Calculated properties

Crystal	Space group	Method	Atomic volume [Å³/atom]	measured
MnAl5	R-3c	r2SCAN	14.9	-
Ba2Zn2(AsO4)2(TeO3)	P2_1/c, No. 14	r2SCAN	15.7	-
wurtzite-derived MgGeN2	-	PBEsol	11.8	-
HgIn2GeN4	I-42m, No. 121	r2SCAN	14.5	-
PdBe2	Fddd	r2SCAN	10.3	-
CaPbCl4	C2/m, No. 12	HSE06+D3	28.5	-
ordered Mg0.75Cd0.25Se	Pmn2_1, No. 31	r2SCAN	26.9	-
Bi4O4Te3	Amm2, No. 38	r2SCAN	22.2	-
Ag16MnGe7O24	P1, No. 1	HSE06	14.7	-
Heusler Cu2ZrAl	Fm-3m, No. 225	r2SCAN	14.9	-
filled skutterudite NdFe4P12	-	r2SCAN+rVV10	13.8	volume 14.00 Å³/atom (diffraction)
Cu16Zn8SnGe7S32	P-42m	r2SCANh	18.7	-
Ag8Al7RhO16	P-3m1	r2SCANh	11.1	-
AuSc7Mo12O48	P1, No. 1	r2SCAN	18.0	-
LiCuAl2O4	I-4, No. 82	r2SCAN	10.5	-
Ca3Pd2	R-3, No. 148	BEEF-vdW	27.0	-
Er2MoO6	C2/c	HSE06	12.4	volume 12.58 Å³/atom (diffraction)
ZnSn2O5	Cmcm, No. 63	r2SCAN	13.1	-
SrPtTeO6	P312, No. 149	r2SCAN	14.2	-
Ti5Sn5O14	P1, No. 1	r2SCAN+U+rVV10	13.6	-
ordered Mg0.2Zn0.8Se	I-4, No. 82	r2SCAN	23.4	-
LiCu2PSe4	Pmn21	r2SCAN+rVV10	20.9	-
Rb2HgSnTe4	I-42m, No. 121	HSE06+D3	33.6	volume 35.31 Å³/atom (100 K, diffraction)
Y5Si2Te2	Cmce, No. 64	r2SCAN	25.9	-